Calculated properties

When PtNi3SiGe3 in Pm is calculated with MACE-MPA-0 (machine-learned potential), the volume is 14.1 A^3/atom.
We ran MS2 on a nanosheet of ZrSnSe2Te2 (biaxial strain ε_∥ = +2.4%) and found that its electron work function is 5.78 eV.
When sulvanite-type copper tantalum selenide (+0.8% [111] uniaxial strain) is calculated with r2SCAN+D3(BJ), the min. optical phonon freq. at Γ (imag. as negative) is 74.05 cm-1, the average high-frequency dielectric constant is 6.800, the zero-frequency electronic refractive index (directional average) is 2.608 and the double refraction (n_e − n_o) is 0.008.
We ran PBEsol on iridium platinum nickel silicide (IrPtNi6Si8) in Pm ((001) plane strained biaxially by +2.4%, remaining dimensions unchanged) and found that its mean nearest-neighbour (NN) spacing is 2.322 angstrom, its shortest Pt–X distance (X in the first shell) is 2.385 angstrom and its maximum first-shell Pt–neighbour separation r_max is 2.808 angstrom.
We ran PBEsol on Cu2SiO4 in I41/amd (+0.75% uniaxial strain along [001]) and found that its a-axis lattice constant is 5.390 angstrom, its c is 10.23 angstrom, its ρ_calc is 4.900 g/cc, its mean nearest-neighbour (NN) spacing is 1.726 angstrom, its shortest O–X distance (X in the first shell) is 1.647 angstrom and its maximum first-shell O–neighbour separation r_max is 1.647 angstrom.
We ran optB88-vdW on palladium disulfide (PdS2) in Pbca ((010) in-plane biaxial strain of -0.8%) (remark: doubtful) and found that its DOS near E_F (about ±0.4 eV) is 0.206 states/eV per atom.
We ran PBEsol on titanium ruthenium nickel silicide (TiRu2NiSi4) in Pm and found that its heat of formation is -0.57 eV/atom.
We ran PET-MAD-S 1.6 (machine-learned potential) on LaAlRu in Imma (+2.25% biaxial strain in the (001) plane) and found that its volume is 20.8 A^3/atom.
We ran MACE-MPA-0 (machine-learned potential) on zinc-blende NiO in F-43m and found that its volume is 12.2 A^3/atom. Experimentally, NiO (Fm-3m) has a volume of 9.12 Å³/atom (diffraction).
We ran RPBE on Ge2ScGa3S8 in C222 (remark: doubtful: it includes the strain energy of another functional's geometry) and found that its heat of formation is -0.45 eV/atom.
When titanium iron iodide (TiFeI6) in R3 is calculated with rVV10, the magnetization M is 0.50 μB/atom.
When intermetallic Ti3WIrCu5 in Amm2 (external pressure of 4 GPa) is calculated with r2SCAN, the a-axis lattice constant is 4.364 angstrom, the lattice constant b is 4.348 angstrom, the c is 14.17 angstrom, the ρ_calc is 10.35 g/cc, the mean nearest-neighbour (NN) spacing is 2.558 angstrom and the shortest Cu–X distance (X in the first shell) is 2.485 angstrom.
We ran PET-OMAD-S (machine-learned potential) on hafnium vanadium silicide (HfVSi4) in Amm2 and found that its bulk modulus B_0 is 146 GPa.
We ran PBE on barium strontium ruthenium oxide (BaSrRu2O6) in P4/mmm and found that its heat of formation is -1.75 eV/atom.
We ran PBEsol on In4PAsSb2 in R3m ((0001) in-plane biaxial strain of +1%) and found that its a-axis lattice constant is 4.464 angstrom, its c is 43.20 angstrom, its ρ_calc is 5.404 g/cc, its mean nearest-neighbour (NN) spacing is 2.662 angstrom, its shortest In–X distance (X in the first shell) is 2.550 angstrom and its maximum first-shell In–neighbour separation r_max is 2.825 angstrom.
When ScAl2As3 in P-6m2 is calculated with MS2, the DOS near E_F (about ±0.2 eV) is 0.197 states/eV per atom.
When cerium cadmium tin oxide (Ce2CdSnO6) in R3 is calculated with PBEsol (remark: without LO-TO splitting), the highest-frequency Γ mode without LO–TO splitting is 613 cm-1.
We ran PBEsol on ZnS in P3m1 (-2.4% uniaxial strain along [0001]) and found that its mean lateral strain ε_lat is 0.664 %.
We ran PET-OMat-S (machine-learned potential) on strontium iron oxide (SrFeO2) in P4/mmm ((001) in-plane biaxial strain of +2.4%) and found that its volume is 14.9 A^3/atom. In experiments on unstrained SrFeO2 (P4/mmm), the volume is 13.84 Å³/atom (diffraction).
We ran PBE+D3(BJ) on SnSeTe in P3m1 ((0001) in-plane biaxial strain of -2%) and found that its DOS near E_F (about ±0.2 eV) is 0.461 states/eV per atom, its avg. Fermi velocity v_F is 5.702 10⁵ m/s, its E_strain is 1.404 meV/atom and its average in-plane stress (tensile positive) is -0.268 GPa.
We ran HSE06@PBE on SnBrI in P3m1 and found that its computed band gap E_g is 2.54 eV.
We ran PET-OMAD-S (machine-learned potential) on GePbCSn in P3m1 and found that its heat of formation is 0.75 eV/atom.
When ZnCdSeTe in R3m is calculated with PET-MAD-S 1.6 (machine-learned potential), the heat of formation is -0.69 eV/atom.
We ran PBEsol on indium gallium aluminum antimonide (InGa2AlSb4) in Pm and found that its bulk modulus B_0 is 50 GPa.
When FeCo3 in Pmm2 (+1% biaxial strain in the (001) plane) is calculated with PBE, the magnetization M is 1.79 μB/atom.
We ran PBE+D3(BJ) on zirconium platinum selenide (ZrPtSe4) in P2/m (shear strain of +1.12% between the [001] and [010] directions) and found that its E_strain is 0.220 meV/atom and its shear stress σ_s is 0.320 GPa.
We ran PET-OMat-S (machine-learned potential) on nevskite (BiSe) in P-3m1 (remark: doubtful: it includes the strain energy of another functional's geometry) and found that its heat of formation is -0.30 eV/atom. In experiments on it, the formation enthalpy is -0.228 eV/atom (298.15 K, solution calorimetry).
When PbCd2S3 in Cc (P1 order) is calculated with PBEsol, the heat of formation is -0.51 eV/atom.
We ran PBE on MnFe4Pt2Pd3 in Pm and found that its average distance from the Pd site to its 12 nearest neighbors is 2.717 angstrom.
We ran rigid-ion Morse (force field) on SnZn2GeO6 in R3 ((0001) in-plane biaxial strain of +1%) and found that its volume is 10.3 A^3/atom.
We ran WC on rhombohedral lanthanum ferrite (AFM, alternating (0001) planes) and found that its computed smallest direct gap is 0.767 eV.
We ran r2SCAN on strontium titanium ruthenium oxide (Sr2TiRuO6) in P4/mmm ((100) in-plane biaxial strain of +2.4%) and found that its DOS near E_F (about ±0.2 eV) is 0.136 states/eV per atom, its spin polarisation near the Fermi level is -78.39 %, its maximum local spin moment is 1.427 μ_B, its E_strain is 16.12 meV/atom and its average in-plane stress (tensile positive) is 8.751 GPa.